According to PBEsol, In3GaP4 (I-43m) has an atomic volume of 19 Å^3/atom. At the r2SCAN level, SnGePb6 (P-42m) (under biaxial strain of -0.75% in the (001) plane) shows an atomic volume of 38 Å^3/atom. According to EAM (force field), TaTiWMo (Pmmn) (uniaxial strain ε = +1.5% along [100]) has an atomic volume of 17 Å^3/atom. At the r2SCAN level, beta-quartz GeO2 (P6222) shows an atomic volume of 16 Å^3/atom. Experimentally, GeO2 (P42/mnm) has a volume of 9.26 Å³/atom (diffraction). According to PET-OMat-S+D3(BJ) (machine-learned potential), YSc3AlN5 (Cm) (under biaxial strain of -0.5% in the (010) plane) has an atomic volume of 11 Å^3/atom. At the MACE-MPA-0 (machine-learned potential) level, TaVC2 (P-6m2) shows an atomic volume of 12 Å^3/atom. At the PBE level, BST50 (P4/mmm) (under biaxial strain of -2% in the (110) plane) shows an atomic volume of 12 Å^3/atom. According to PBE, NiFe (C2/m) has an atomic volume of 11 Å^3/atom. In experiments on NiFe (P4/mmm), the volume is 11.49 Å³/atom (diffraction). At the r2SCAN level, HfSn3O8 (P-42m) (under 4 GPa) shows an atomic volume of 11 Å^3/atom. At the PBEsol level, Na3PaF8 (I4/mmm) (+2.4% uniaxial strain along [001]) shows an atomic volume of 14 Å^3/atom. In experiments on unstrained Na3PaF8 (I4/mmm), the volume is 13.79 Å³/atom (diffraction). According to TPSS, SrCaTiZrO6 (F-43m) has an atomic volume of 13 Å^3/atom. At the PBEsol level, PbGe9 (Imm2) shows an atomic volume of 25 Å^3/atom. At the optB88-vdW level, silicon diselenide (P4_2/mnm) shows an atomic volume of 22 Å^3/atom. As measured, SiSe2 (Ibam) has a volume of 28.25 Å³/atom (diffraction). According to PBEsol, GeSi3O8 (R3m) has an atomic volume of 18 Å^3/atom. According to PBEsol, CoNiRuSi6 (Imm2) has an atomic volume of 13 Å^3/atom. According to PBE, Re3Ir (I4/mmm) (under biaxial strain of -2% in the (001) plane) has an atomic volume of 14 Å^3/atom. At the RPBE level, TiCo (Pm-3m) (under 4 GPa) shows an atomic volume of 13 Å^3/atom. According to PBEsol, 2H-silicon carbide (P6_3mc) (under biaxial strain of -1.5% in the (0001) plane) has an atomic volume of 10 Å^3/atom. Measurements on unstrained SiC (P63mc) find a volume of 10.34 Å³/atom (diffraction). At the PET-OMAD-S (machine-learned potential) level, zinc metastannate (R32) (under biaxial strain of -1.2% in the (0001) plane) shows an atomic volume of 11 Å^3/atom. At the WC level, Al3GaS6 (R3) (+2.25% uniaxial strain along [0001]) shows an atomic volume of 18 Å^3/atom. At the rSCAN level, Li2AuPtCd4 (R3m) shows an atomic volume of 18 Å^3/atom. According to PBE, GaBP2 (R3m) (under biaxial strain of +1.6% in the (0001) plane) has an atomic volume of 17 Å^3/atom. At the SevenNet-l3i5 (machine-learned potential) level, beta-brass (CuZn) (Pm-3m) shows an atomic volume of 13 Å^3/atom. As measured, it has a volume of 12.77 Å³/atom (diffraction). According to PBEsol, WPb2 (P6_222) has an atomic volume of 22 Å^3/atom. At the r2SCAN level, InBN2 (R3m) shows an atomic volume of 11 Å^3/atom. At the LDA level, PbSnSeTe (P4/mmm) shows an atomic volume of 29 Å^3/atom. At the MACE-MPA-0 (machine-learned potential) level, Pb2HfNbO6 (P4/mmm) shows an atomic volume of 14 Å^3/atom. At the LDA level, AgCuAl3 (Cm) (uniaxial strain ε = +2.4% along [100]) shows an atomic volume of 15 Å^3/atom. According to Buckingham (force field), titanium dioxide (P3_221) (under biaxial strain of +1.6% in the (0001) plane) has an atomic volume of 22 Å^3/atom. Measurements on unstrained TiO2 (P42/mnm) find a volume of 10.39 Å³/atom (diffraction). According to PET-OMAD-S (machine-learned potential), Sn3S2Se (P-3m1) has an atomic volume of 24 Å^3/atom. According to SevenNet-l3i5 (machine-learned potential), Ba2TiPbO6 (P4/mmm) (at 10 GPa) has an atomic volume of 14 Å^3/atom. According to r2SCAN, rock-salt InN (Fm-3m) (at 3 GPa) has an atomic volume of 12 Å^3/atom. Measurements on InN (P63mc) at ambient pressure find a volume of 15.39 Å³/atom (diffraction).